Calculated properties

crystal  symmetry  system  method  remark  result  experimental value
TaMoS₂Te₂  -  2D sheet  rev-vdW-DF2  doubtful  WF 5.03 eV  -
Ni₂Cu₇  No. 162  Vac_Ni (q = 0), 27-atom cell, Ni-rich  DFT (PBEsol)  -  formation enthalpy 1.41 eV  -
Hf2AsP  R-3m  -  r2SCAN-L  -  electronic DOS in a window of about ±0.2 eV centered on the Fermi energy 0.399 states/eV per atom; Fermi-surface average of v_F 5.692 10⁵ m/s  -
Ta₃W₃C₂N₄  No. 156  Vac_N (q = 0) (site 1 of 4), 48-atom cell, from the pure elements  hybrid DFT (HSE06)  doubtful: it includes the strain energy of another functional's geometry  formation enthalpy 3.99 eV  -
Au₆Cu₃Ga₂ (100) surface  No. 2  9.1 Å film  DFT (LDA)  doubtful: it includes the strain energy of another functional's geometry  γ_surf 1.55 J/m2  -
Nb₂WCo₉  No. 123  -  DFT (r2SCAN)  -  electronic DOS in a window of about ±0.4 eV centered on the Fermi energy 0.787 states/eV per atom  -
V₉Te₇Se  No. 1  -  DFT (PBEsol)  doubtful: the cells may differ in a second way, such as a distortion that only some of them made, so their differences needn't come from the stated change  electronic DOS in a window of about ±0.4 eV centered on the Fermi energy 0.703 states/eV per atom; V₉Se₈–V₉Te₈ mixing energy (P1 endmembers as reference) 7.143 meV atom⁻¹  -
Sc₄Zr₅ (110) surface  No. 139  6.7 Å film  DFT (LDA)  -  WF 2.66 eV  -
Fe4Co2PtNi  P4/mmm  neutral Ni vacancy, 32-atom cell  DFT (PBEsol)  -  electronic DOS in a window of about ±0.4 eV centered on the Fermi energy 1.187 states/eV per atom; spin polarization around the Fermi energy -29.96 %; total spin magnetic moment of the cell 57.56 μ_B; largest on-site spin moment 2.685 μ_B  -
VSn₂S₆  No. 148  -  r2SCAN+D3(BJ)  -  formation energy from the elements -0.67 eV/atom  -
ordered Mg₀.₅Cd₀.₅Te (010) surface  No. 8  11.4 Å film  DFT (r2SCAN)  -  γ_surf 0.33 J/m2  -
NiGe  No. 129  -  DFT (r2SCAN)  -  electronic DOS in a window of about ±0.4 eV centered on the Fermi energy 0.319 states/eV per atom  -
RhAuCuZn (110) surface  No. 216  6.4 Å film  DFT (r2SCAN)  -  calculated energy band gap 0.00 eV  -
AlB₂ (112̄0) surface  No. 191  6.0 Å film  hybrid DFT (HSE06)  doubtful: it includes the strain energy of another functional's geometry  γ_surf 2.38 J/m2  -
Ag₄Al₃ (100) surface  No. 71  7.6 Å film  DFT (LDA)  -  electronic DOS in a window of about ±0.2 eV centered on the Fermi energy 0.306 states/eV per atom  -
Hf₄ZnN₂S  No. 187  Vac_S (q = 0), 32-atom cell  hybrid DFT (HSE06)  -  electronic DOS in a window of about ±0.4 eV centered on the Fermi energy 0.274 states/eV per atom  -
In5As2Sb3  Cm  -  DFT (PBEsol)  -  formation energy from the elements -0.11 eV/atom  -
Hf₄Zn₂In₅  No. 10  -  DFT (r2SCAN)  -  K_0 102 GPa  -
pyrite-type MgO₂  -  Mn_Mg, 1 in 16  DD-r2SCANH  -  calculated largest eigenvalue gap in the neighborhood of the Fermi level 7.546 eV; calculated gap between the highest occupied and lowest unoccupied levels 7.546 eV; total spin magnetic moment of the cell 5 μ_B; largest on-site spin moment 4.481 μ_B  MgO2 (Pa-3): optical gap = 4.41 eV (nanostructure, UV-Vis absorption)
Fe5BrO8  Pmm2  far pair  r2SCAN+rVV10  doubtful: the cell isn't fully relaxed  electronic DOS in a window of about ±0.4 eV centered on the Fermi energy 0.383 states/eV per atom; spin polarization around the Fermi energy -76.34 %; total spin magnetic moment of the cell 33.82 μ_B; largest on-site spin moment 3.991 μ_B  -
Na₅HCl₄  No. 139  -  DFT (PBEsol)  -  elastic stiffness c13 11.08 GPa; elastic stiffness c33 52.21 GPa; elastic stiffness c44 12.65 GPa; polycrystalline Poisson's ratio ν (Hill average) 0.244; polycrystalline P-wave velocity 4.716 km/s; transverse wave speed c_T in a polycrystalline solid 2.746 km/s  -
W₃GaAl₃Ge₂  No. 5  Zn_Al (next to 3 Ga, 2 Ge and 5 W), 1 in 9  rev-vdW-DF2  -  electronic DOS in a window of about ±0.4 eV centered on the Fermi energy 0.313 states/eV per atom  -
FeCu₄Pd₄  No. 139  -  DFT (r2SCAN)  -  volume per atom 13.2 Å³ per atom  -
TaZn₃ (0001) surface  No. 194  11.1 Å film  DFT (r2SCAN)  -  electronic DOS in a window of about ±0.2 eV centered on the Fermi energy 0.502 states/eV per atom  -
Ca₂AlSi  -  thin (010)-oriented layer, about 11 Å thick (on the ordered crystal's own axes)  DFT (PBEsol)  -  a 4.098 angstrom; lattice parameter b 11.11 angstrom; average nearest-neighbor distance 2.784 angstrom; thickness between the outermost atoms 9.080 angstrom  -
ZnSe (112̄0) surface  No. 160  8.0 Å film  hybrid DFT (HSE06)  -  VBM depth below vacuum 6.44 eV  ZnSe (F-43m): ionisation energy = 6.7 eV (sum of band gap and electron affinity)
GdNi₄As₂  No. 136  -  DFT (PBEsol)  -  K_0 164 GPa  -
Cu  Fm-3m  Rh substituting for Cu, 1 in 27  PBEsol+DMFT  -  maximum long-time d-shell magnetic moment in the paramagnetic phase 0.052 μ_B; max. instantaneous d moment 1.072 μ_B  -
A15 V₃Pd  -  Ag_V, 1 in 24  r2SCAN+rVV10  -  electronic DOS in a window of about ±0.4 eV centered on the Fermi energy 1.139 states/eV per atom  -
ordered Mg₂PtIn₀.₅Al₀.₅  No. 187  -  DFT (PBEsol)  -  elastic stiffness c33 139.8 GPa; elastic stiffness c44 39.18 GPa; polycrystalline Poisson's ratio ν (Hill average) 0.309; polycrystalline P-wave velocity 4.564 km/s; transverse wave speed c_T in a polycrystalline solid 2.399 km/s; Debye temperature from elastic wave velocities 301.8 K  -
CsBi2F7  Cmmm  -  DFT (PBEsol)  -  volume per atom 19.5 Å³ per atom  -
W2Co4NiPt  Cmmm  -  BEEF-vdW  doubtful: it includes the strain energy of another functional's geometry  WCo₂Pt–WCo₂Ni mixing energy (P4/mmm endmembers as reference) -2.659 meV atom⁻¹  -